DFT results

crystal	space group	case	measured	functional	remark	volume per atom [Å³/atom]
Sn2PtS5Se	Cm, monoclinic	+3% biaxial strain in the (100) plane	-	PBE+D3(BJ)	-	23
B2 NiZn	-	-	volume 12.30 Å³/atom (diffraction)	DFT (PBEsol)	-	11
CoNi2Cu	P2/m	-2.4% uniaxial strain along [010]	-	MACE-MPA-0 (machine-learned potential)	-	11
Ru2CuNi	P2/m, monoclinic	at 5 GPa	-	PET-OMat-S (machine-learned potential)	-	12
NbW2Mo	Pmmm, orthorhombic	-	-	RPBE	-	17
In2Al3P2As3	R3m, rhombohedral	at 4 GPa	-	GFN1-xTB (tight binding)	-	22
spinel magnesium scandium sulfide	-	started as I-42d	volume 21.43 Å³/atom (diffraction)	PET-OMat-S (machine-learned potential)	-	22
TiSi2C3	P3m1, trigonal	-1.5% biaxial strain in the (0001) plane	-	DFT-LDA	-	11
2H-SiC	P63mc	-	volume 10.34 Å³/atom (diffraction)	DFT (PBE)	-	10
CdZn5S4Se2	P3m1, trigonal	-	-	MS2	-	21
In2TeSe	R3m, rhombohedral	-	-	PET-OMAD-S+D3(BJ) (machine-learned potential)	-	30
VSi	Cmmm, orthorhombic	-	-	DFT (PBE)	-	13
Zn6S5Se	P-4m2, tetragonal	-	-	PET-OMAD-S+D3(BJ) (machine-learned potential)	-	19
SnZn3Te4	P4/mmm, tetragonal	at 2 GPa	-	MACE-MPA-0 (machine-learned potential)	-	25
Pd3Ir	Pm-3m, cubic	-	-	DFT (PBE)	-	15
matlockite-type BaFCl	-	-	volume 23.25 Å³/atom (diffraction)	r2SCAN meta-GGA	-	23
gamma-gallium selenide	R3m, rhombohedral	-	GaSe (P63/mmc): volume 24.13 Å³/atom (diffraction)	r2SCAN+D4	-	25
rock-salt TiN	Fm-3m	-2% biaxial strain in the (001) plane	unstrained TiN (Fm-3m): volume 9.51 Å³/atom (diffraction)	PET-OMAD-S (machine-learned potential)	-	9
AgInMo2O8 (silver indium molybdate)	I-4, tetragonal	at 5 GPa	-	CHGNet 0.3.0 (machine-learned potential)	-	12
In4Al4P4Sb3As	R3m, rhombohedral	-	-	PET-MAD-S 1.6 (machine-learned potential)	-	27
ZrGeSi4N8	F-43m, cubic	-	-	DFT (PBE)	-	10
Nb6As5P	C2	-	-	DFT (PBE)	-	17
Rb5Mn3O6	I-42d, tetragonal	-	-	PBE+U	-	21
CdMnGeO4	Imma, orthorhombic	-	-	DFT (PBEsol)	-	12
tetragonal barium titanate	-	-0.5% uniaxial strain along [001]	unstrained BaTiO3 (P4mm): volume 12.86 Å³/atom (diffraction)	rigid-ion Morse (force field)	doubtful	13
ZrTi2PdSi4	Pm	-1.5% uniaxial strain along [010]	-	DFT (PBEsol)	-	15
Cu2WS4 (copper tungsten sulfide)	P-42m, tetragonal	+1.5% biaxial strain in the (001) plane	-	rev-vdW-DF2	-	22
Li2TaNbO6	R3	-	-	SevenNet-0 (machine-learned potential)	-	12
FePtNi2	Pmm2	-1.5% biaxial strain in the (001) plane	-	DFT (PBE)	-	12
hcp nickel	P63/mmc, hexagonal	-	Ni (Fm-3m): volume 10.94 Å³/atom (diffraction)	SCAN	-	10
K2Mn2Sn2O7	P-31m, trigonal	-	-	PBE+U	-	15
Co4Mn3Al	Im-3m, cubic	-	-	r2SCAN meta-GGA	-	11